DFT results

Q: What does PET-MAD-S 1.6 (machine-learned potential) give for SrMg (Pm-3m) (at 2 GPa) (remark: without LO-TO splitting)?
A: The top optical phonon is 190 cm-1.

Task: estimate the DFT (PBEsol) result for InGa3N4 (#156) (remark: without LO-TO splitting).
Answer: top optical phonon 705 cm-1

Experiment gives unstrained Mg (hcp, P63/mmc) a highest zone-centre phonon of 7.23 THz (290 K, Γ3+ mode, from force-constant fit to measured phonon data).
Q: What does PBE+D3(BJ) give for hcp Mg (P63/mmc) (-1.5% biaxial strain in the (10-10) plane) (remark: without LO-TO splitting)?
A: The top optical phonon is 295 cm-1.

Measurements on PbTiO3 (tetragonal, P4mm) find a highest zone-centre phonon of 794 cm⁻¹ (single crystal, A1(LO3) mode, Raman).
Task: estimate the DFT (PBE) result for PbTiO3 (#38) (remark: without LO-TO splitting).
Answer: top optical phonon 594 cm-1

Task: estimate the AM05 result for TiGe (#216) (using the SnGe cell parameters) (remark: without LO-TO splitting).
Answer: top optical phonon 192 cm-1

Task: estimate the PET-OMat-S (machine-learned potential) result for PtCoNi2B2 (#42) (remark: without LO-TO splitting).
Answer: top optical phonon 501 cm-1

Q: What does MACE-MPA-0 (machine-learned potential) give for HfWO5 (#6) (remark: without LO-TO splitting)?
A: The top optical phonon is 836 cm-1.

Task: estimate the SevenNet-0+D3(BJ) (machine-learned potential) result for CsLiBi2O6 (#155) (remark: without LO-TO splitting).
Answer: top optical phonon 578 cm-1

Task: estimate the PET-OMat-S (machine-learned potential) result for BAlP2 (#115) (sheared by +4.5% between the [110] and [001] axes) (remark: without LO-TO splitting).
Answer: top optical phonon 667 cm-1

Experiment gives AgCl (Fm-3m) a highest zone-centre phonon of 105 cm⁻¹ (290 K, far-infrared reflection).
Task: estimate the CHGNet 0.3.0 (machine-learned potential) result for rock-salt AgCl (remark: without LO-TO splitting).
Answer: top optical phonon 95 cm-1

Task: estimate the SevenNet-l3i5 (machine-learned potential) result for ScGaO3 (#12) (remark: without LO-TO splitting).
Answer: top optical phonon 683 cm-1

Q: What does DFT (PBE) give for CdHg2Te3 (#5) ([100] axis strained by +3%, remaining dimensions unchanged) (remark: without LO-TO splitting)?
A: The top optical phonon is 173 cm-1.

Task: estimate the Tersoff (force field) result for GeSi2 (#119) (remark: without LO-TO splitting).
Answer: top optical phonon 514 cm-1

Task: estimate the SevenNet-l3i5 (machine-learned potential) result for CdGa2SiO6 (#187) (remark: without LO-TO splitting).
Answer: top optical phonon 966 cm-1

Task: estimate the r2SCAN meta-GGA result for MnCu2Al Heusler alloy (remark: without LO-TO splitting).
Answer: top optical phonon 281 cm-1

Task: estimate the MACE-MPA-0 (machine-learned potential) result for SrIn2As2 (#194) (remark: without LO-TO splitting).
Answer: top optical phonon 184 cm-1

Q: What does DFT (PBEsol) give for TiAgAl (#156) (remark: without LO-TO splitting)?
A: The top optical phonon is 294 cm-1.

Task: estimate the MACE-MPA-0+D3(BJ) (machine-learned potential) result for Mg4Zn3O7 (Imm2) (remark: without LO-TO splitting).
Answer: top optical phonon 573 cm-1

Q: What does DFT (PBEsol) give for Mg4SSeTe2 (P-42m) (+0.5% biaxial strain in the (001) plane) (remark: without LO-TO splitting)?
A: The top optical phonon is 307 cm-1.

Task: estimate the GFN1-xTB (tight binding) result for WTiSSe3 (P3m1) (remark: without LO-TO splitting).
Answer: top optical phonon 403 cm-1

Task: estimate the DFT (PBEsol) result for ilmenite-type ZnSnO3 (R-3) (remark: without LO-TO splitting).
Answer: top optical phonon 606 cm-1

Q: What does DFT-LDA give for Na2MgCd (#194) (remark: without LO-TO splitting)?
A: The top optical phonon is 205 cm-1.

In the lab, unstrained Ge (Fd-3m) shows a highest zone-centre phonon of 301 cm⁻¹ (Raman spectroscopy).
Task: estimate the Tersoff (force field) result for 4H-Ge (sheared by +3.38% between the [1-100] and [0001] axes) (remark: without LO-TO splitting).
Answer: top optical phonon 337 cm-1

Task: estimate the MACE-MPA-0 (machine-learned potential) result for MgAl2ZrO6 (#123) (remark: without LO-TO splitting).
Answer: top optical phonon 831 cm-1

Q: What does DFT-LDA give for CsPbBr2Cl (#123) (biaxially strained by -2% in the (110) plane) (remark: without LO-TO splitting)?
A: The top optical phonon is 187 cm-1.

Task: estimate the rev-vdW-DF2 result for WMoSeTe3 (#156) (biaxially strained by -1.5% in the (0001) plane) (remark: without LO-TO splitting).
Answer: top optical phonon 313 cm-1

Q: What does DFT-LDA give for Ge4S2SeTe (#119) (remark: without LO-TO splitting)?
A: The top optical phonon is 192 cm-1.

Q: What does DFT (PBE) give for MgZnGa4O8 (#216) (remark: without LO-TO splitting)?
A: The top optical phonon is 660 cm-1.

Q: What does DFT (PBE) give for Mg4ZrN4 (P-43m) (remark: without LO-TO splitting)?
A: The top optical phonon is 646 cm-1.

Q: What does r2SCAN meta-GGA give for B8 MgTe (biaxially strained by +2% in the (10-10) plane) (remark: without LO-TO splitting)?
A: The top optical phonon is 298 cm-1.

Task: estimate the CHGNet 0.3.0 (machine-learned potential) result for CsCl-type LaHg (under biaxial strain of +3% in the (001) plane, other dimensions fixed) (remark: without LO-TO splitting).
Answer: top optical phonon 47 cm-1

Q: What does PET-OMAD-S+D3(BJ) (machine-learned potential) give for Hf2SnPtS8 (#10) (remark: without LO-TO splitting)?
A: The top optical phonon is 336 cm-1.